Calculated properties

Gd2Ti2O5Te2 [I4/mmm] by r2SCAN+rVV10 → magnetic moment per atom 0.00 μB per atom
YSc4Rh2 [P2_1/m] by r2SCAN → μ_0M_s 0.038 T, spin polarization at the Fermi level -3 %
ZrNi5 [Cmmm] by r2SCAN → ΔEf -0.21 eV per atom; vs measured: ZrNi5 (F-43m): formation enthalpy = -209.9 kJ/mol (powder, calorimetry)
V5Mo4Au [P4/mmm] by r2SCAN → stiffness coefficient c11 369 GPa, stiffness coefficient c12 143 GPa, stiffness coefficient c13 145 GPa, stiffness coefficient c33 326 GPa, stiffness coefficient c44 55.1 GPa, stiffness coefficient c66 58.9 GPa